Task: estimate the PET-OMAD-S (machine-learned potential) result for Ti2S3 [R-3].
Answer: volume 16.9 Å³/atom

Q: What does SevenNet-l3i5 (machine-learned potential) give for Zr3Co2Cu [Cmmm]?
A: The volume is 16.5 Å³/atom.

Task: estimate the HSE result for Te [Pm-3m].
Answer: volume 31.5 Å³/atom
Experimentally, Te (P3121) has a volume of 34.00 Å³/atom (diffraction).

Task: estimate the r2SCAN+D3(BJ) result for Ga5Al3Te3Se5 [P3m1].
Answer: volume 26.9 Å³/atom

Q: What does r2SCAN+D3(BJ) give for C18H10F3NO6S4 [P-1] (at 2 GPa) (remark: doubtful: the cell isn't fully relaxed)?
A: The volume is 10.3 Å³/atom.
In experiments on C18H10F3NO6S4 (P-1) at ambient pressure, the volume is 11.74 Å³/atom (300 K, diffraction).

Task: estimate the PET-OMat-S (machine-learned potential) result for VCrFe4Pt18 [I4/mmm] (-1.6% (001) biaxial strain) (remark: not the ground state).
Answer: volume 14.7 Å³/atom

Q: What does GGA-PBEsol give for tetragonal Zn2TiO4?
A: The volume is 10.8 Å³/atom.
Measurements on Zn2TiO4 (P4122) find a volume of 10.81 Å³/atom (diffraction).

Q: What does DFT-LDA give for TaS2 [R-3m] (-2% strain applied along the [11-20] axis)?
A: The volume is 18.3 Å³/atom.
In experiments on unstrained TaS2 (Fmm2), the volume is 35.06 Å³/atom (diffraction).

Task: estimate the HSE result for Pd8Li [I4/mmm].
Answer: volume 14.6 Å³/atom

Q: What does PET-MAD-S 1.6 (machine-learned potential) give for PbGe3Si14C2 [Pm] (-2% (100) biaxial strain)?
A: The volume is 19.0 Å³/atom.

Task: estimate the SevenNet-0 (machine-learned potential) result for RuTi2NbN4 [R3m].
Answer: volume 10.4 Å³/atom

Q: What does GGA-PBEsol give for V6AlSn [Pm-3]?
A: The volume is 14.1 Å³/atom.

Q: What does r2SCAN+rVV10 give for HfZrSe2Te2 [P-3m1]?
A: The volume is 28.3 Å³/atom.

Q: What does SevenNet-0 (machine-learned potential) give for Ba2ZnSeO6 [Fm-3m] (+1.2% strain applied along the [001] axis)?
A: The volume is 13.3 Å³/atom.

Task: estimate the HISS result for TaAs [I41md] (-2% uniaxial strain along [100]).
Answer: volume 17.0 Å³/atom

Q: What does GGA-PBEsol give for NaInHfF6 [P312] (+1% (10-10) biaxial strain)?
A: The volume is 18.3 Å³/atom.

Q: What does GGA-PBEsol give for B4P2AsSb [P3m1]?
A: The volume is 13.6 Å³/atom.

Q: What does GGA-PBEsol give for ZrSeTe [I212121]?
A: The volume is 33.8 Å³/atom.

Task: estimate the r2SCAN+D3(BJ) result for Al2TeSe [P-3m1].
Answer: volume 28.0 Å³/atom

Q: What does HSE give for IrNi7Ge4 [P-3m1]?
A: The volume is 11.8 Å³/atom.

Task: estimate the PET-MAD-S 1.6+D3(BJ) (machine-learned potential) result for CuInSi2O6 [R3] (+1% (0001) biaxial strain).
Answer: volume 9.7 Å³/atom

Q: What does HSE give for LaVNO [P4/mmm]?
A: The volume is 14.8 Å³/atom.

Task: estimate the HSE result for In3SnBi [P21/m].
Answer: volume 28.5 Å³/atom

Q: What does r2SCAN+D3(BJ) give for CO2 [P42/mnm] (under an applied pressure of 4 GPa)?
A: The volume is 11.3 Å³/atom.
In experiments on CO2 (Pa-3) at ambient pressure, the volume is 14.82 Å³/atom (150 K, diffraction).

Task: estimate the r²SCAN result for Sc5Sb4S [Immm] (-2.4% uniaxial strain along [010]).
Answer: volume 23.6 Å³/atom

Task: estimate the r²SCAN result for Hg3Zn3Se4Te2 [P3m1] (+3% biaxial strain in the (0001) plane).
Answer: volume 29.0 Å³/atom

Task: estimate the PET-OMat-S (machine-learned potential) result for CaAg6Ge2 [P4/mmm] (+2% (001) biaxial strain).
Answer: volume 19.9 Å³/atom

Task: estimate the GGA-PBEsol result for BiTe [Fm-3m].
Answer: volume 32.6 Å³/atom
Experimentally, BiTe (Fm-3m) has a volume of 33.85 Å³/atom (diffraction).

Q: What does r2SCAN+rVV10 give for HfNbS3Te [P3m1]?
A: The volume is 22.6 Å³/atom.

Q: What does r²SCAN give for Ni2AlIn [Pmma]?
A: The volume is 15.4 Å³/atom.

Task: estimate the GGA-PBEsol result for AgSbTe2 [Cmmm].
Answer: volume 26.7 Å³/atom
Measurements on AgSbTe2 (P4/mmm) find a volume of 27.91 Å³/atom (293 K, diffraction).

Task: estimate the HSE06+D3 result for Mg2Al2Se5 [P-3m1] (at 3 GPa).
Answer: volume 21.6 Å³/atom